Simulation summary

vanadium cobalt germanide (V4Co7Ge6) in Im-3m, #229 was studied in WC, where its magnetization M equals 0.3 μB/atom.
Within MACE-MPA-0 (machine-learned potential), SnGe5N8 in R-3m, #166 (remark: without LO-TO splitting) is found to have a highest phonon wavenumber at q = 0 (without LO–TO splitting) of 727 1/cm.
double perovskite Cs2AgInF6 in Fm-3m was studied in DFT-PBEsol, where its calculated density equals 5.466 g/cm^3, its average distance from each atom to its closest neighbor equals 2.342 Å, its lattice parameter along the a axis equals 9.013 Å and its average Ag-site bond length (6 nearest neighbors) equals 2.418 Å.
SrCoCO2 in P4/mmm, #123 was studied in DFT (LDA), where its DOS within ~0.2 eV of E_F equals 0.704 states/eV per atom, its spin polarization near the Fermi level equals -42.30 % and its maximum site-projected spin moment equals 0.552 Bohr magnetons.
matlockite-type LaOCl (biaxially strained by +3% in the (100) plane) was studied in DFT-PBE, where its V/N equals 21 Å³ per atom. Experiment gives unstrained LaOCl (P4/nmm) a volume of 19.47 Å³/atom (293 K, diffraction).
Within DFT-PBEsol, cobalt manganese phosphide (CoMnP) in P-62m, #189 is found to have a calculated density of 7.389 g/cm^3, an average distance from each atom to its closest neighbor of 2.245 Å, a lattice parameter along the a axis of 5.769 Å, a cell parameter along the c axis of 3.389 Å and an average Co-site bond length (4 nearest neighbors) of 2.214 Å.
Within DFT-PBEsol, palladium cobalt nickel silicide (Pd3Co2NiSi3) in Pm, #6 is found to have a heat of formation of -0.6 eV/atom.
Within LDA (VWN), yttrium ruthenium phosphide (YRu2P2) in I4/mmm, #139 (ε_[001] = -1%, uniaxial) is found to have a DOS within ~0.2 eV of E_F of 0.372 states/eV per atom.
Within DFT-PBEsol, the Ru-Rh-Co-Al compound RuRh2CoAl4 in P4mm, #99 (biaxially strained by -2.25% in the (001) plane) is found to have a DOS within ~0.2 eV of E_F of 0.282 states/eV per atom, a ΔE vs. the undeformed cell of 16.36 meV atom⁻¹ and a mean in-plane stress σ_∥ (positive = tensile) of -9.363 GPa.
Within SCAN, Si5C4Ge in Imm2, #44 is found to have a DOS within ~0.2 eV of E_F of 0.074 states/eV per atom.
tantalum niobium nitride (TaNbN2) in Imm2, #44 was studied in DFT (LDA), where its V/N equals 10 Å³ per atom.
barium carbide (BaC2) in I4/mmm, #139 (in the unit cell of CaC2) was studied in DFT-r2SCAN, where its average distance from each atom to its closest neighbor equals 1.682 Å and its average Ba-site bond length (10 nearest neighbors) equals 2.763 Å.
B2 VMn was studied in PET-OMat-S (machine-learned potential), where its bulk elastic modulus equals 222 GPa.
Within HSE06@PBE, indium aluminum oxide (In3AlO6) in R3, #146 is found to have a calculated direct gap E_g,dir of 3.445 eV.
Within MACE-MPA-0+D3(BJ) (machine-learned potential), InGa3TeSe3 in P3m1, #156 is found to have a C44 of 11.41 GPa.
Within DFT-PBE, GeHfO3 in I4/m, #87 is found to have a calculated energy band gap of 1.9 eV.